Calculations on Co₃NiRu₄ (Im3̄m, No. 229) with HSEsol yield a density of states within about 0.2 eV of the Fermi level of 0.378 states/eV per atom, a spin polarisation near the Fermi level of -61.67 % and a largest spin moment on one atom of 2.381 μB.
Calculations on KAgCu2Br4 (I222) with HSE06 hybrid DFT yield a formation energy of -0.88 eV/atom.
With GFN1-xTB (tight binding), we obtain for ordered InAs₀.₈Sb₀.₂ (I4̄m2, No. 119) (+1.6% uniaxial strain parallel to [001]) (remark: without LO-TO splitting) a highest zone-center phonon frequency of 234 cm-1.
With r2SCAN meta-GGA, we obtain for K₂AcSbTe₄ (P2/m, No. 10) a lowest optical phonon at the zone centre (negative if imaginary) of -37.45 cm⁻¹, a mean electronic relative permittivity of 7.643 and a long-wavelength refractive index (mean over directions) of 2.765.
With rev-vdW-DF2, we obtain for Hf2TiSe3Te3 (P3m1) (at 2 GPa) a density of states within about 0.2 eV of the Fermi level of 0.299 states/eV per atom.
With GGA-PBEsol, we obtain for ordered Mg₀.₂₅Hg₀.₇₅Se₀.₂₅Te₀.₇₅ (R3m, No. 160) (biaxially strained by +1.6% in the (0001) plane) a volume of 33.4 Å³/atom.
In experiments on C5H3ClN2O2 (P1), a = 3.76, b = 5.864, c = 7.019 Å (single crystal, 100 K, single-crystal X-ray diffraction, on the paper's own axes). With r²SCAN+D3(BJ), we obtain for C₅H₃ClN₂O₂ (P1, No. 1) a lattice constant b of 5.804 Å, a lattice constant c of 6.999 Å, a density of 1.802 g/cm³, a mean distance to the nearest neighbour of 1.226 Å, a shortest distance from H to its first shell of neighbours of 1.081 Å and a longest distance from H to its first shell of neighbours of 1.084 Å.
Calculations on Y₃PtAl₃Si₂ (P6̄2m, No. 189) with SevenNet-0 (machine-learned potential) yield a bulk modulus of 85 GPa.
With r2SCAN meta-GGA, we obtain for HfSi₂C₃ (P3m1, No. 156) a formation energy of -0.22 eV/atom.
With HSE06 hybrid DFT, we obtain for Ga₂GeSe (I4̄2d, No. 122) (under 4 GPa) a lattice constant a of 5.636 Å, a lattice constant c of 11.40 Å, a density of 5.340 g/cm³ and a mean distance to the nearest neighbour of 2.420 Å.
With GGA-PBEsol, we obtain for Mg2Ga2O5 (R3m) a lowest optical phonon at the zone centre (negative if imaginary) of 66.44 cm⁻¹, a mean electronic relative permittivity of 3.800, a long-wavelength refractive index (mean over directions) of 1.949 and a birefringence (extraordinary less ordinary index) of -0.077.
With HISS+SOC, we obtain for BiSbTe₃ (P2/m, No. 10) (remark: doubtful: the k-points may have missed a band edge, or a crossing of bands) a calculated smallest direct gap of 0.264 eV.
In experiments on unstrained Mg2SiO4 (γ, Fd-3m), the density is 3.549 g/cm³ (298 K). With r2SCAN meta-GGA, we obtain for spinel magnesium orthosilicate (biaxially strained by -2.4% in the (001) plane) a density of 3.684 g/cm³, a mean distance to the nearest neighbour of 1.756 Å, a shortest distance from Mg to its first shell of neighbours of 2.014 Å, a longest distance from Mg to its first shell of neighbours of 2.087 Å and a strain normal to the (001) plane of 1.653 %.
Calculations on TlMgScCl₆ (P312, No. 149) with GGA-PBEsol yield a bulk modulus of 21 GPa.
Calculations on L10 ZnPt with RPA@PBEsol (remark: doubtful: it includes the strain energy of another functional's geometry) yield a formation energy of -0.62 eV/atom.
Calculations on ordered GaP₀.₅As₀.₂₅Sb₀.₂₅ (P3m1, No. 156) (-2% uniaxial strain parallel to [11̄00]) with PET-OMat-S (machine-learned potential) yield an energy relative to the unstrained cell of 2.685 meV/atom and a uniaxial stress, positive in tension of -1.798 GPa.